Formula; Symmetry; Case; observed; Functional; Remark; Result
ScHfIrRh; F-43m; -; -; HSE; -; "density of states within about 0.2 eV of the Fermi energy 0.547 states/eV per atom; average vF 5.835 10⁵ m/s"
B3 BeS; -; +2% isotropic strain within the (110) plane; -; r²SCAN; -; atomic volume 15 Å³/atom
W4TiC5; Amm2; -; -; HSEsol; -; atomic volume 10 Å³/atom
ZrSn2SSe5; P3m1; -; -; rVV10; -; "elastic constant C33 36.43 GPa; elastic constant C44 9.25 GPa; Voigt-Reuss-Hill Poisson ratio ν_VRH 0.271"
GeS2; I-42d; +1.5% isotropic strain within the (001) plane; -; HSE; -; lowest optical-branch frequency at the BZ center (negative for an imaginary mode) 96.32 cm^-1
RuSn2; I4/mcm; +1% biaxial strain in the (110) plane; unstrained RuSn2 (I4/mcm): volume 19.37 Å³/atom (diffraction); r²SCAN; -; atomic volume 20 Å³/atom
ordered Hf0.5Zr0.5Hg; P4mm; -; -; GGA-PBEsol; -; lowest optical-branch frequency at the BZ center (negative for an imaginary mode) 82.18 cm^-1
Sb2S2Se; R-3m; -; -; rVV10; without LO-TO splitting; maximum zone-center phonon frequency (no LO-TO splitting) 258 cm^-1
WPd3; I4/mmm; under an applied pressure of 10 GPa; -; HSE; -; lowest optical-branch frequency at the BZ center (negative for an imaginary mode) 134.2 cm^-1
Ge2Si5C; Amm2; -; -; r²SCAN; -; E_f 0.3 eV/atom
Cu2Au2SnPbO4; C2; -; -; GGA-PBEsol; -; E_f -0.6 eV/atom
Ta4Cr3; I4/mmm; -; -; r²SCAN; -; calculated energy gap 0.0 eV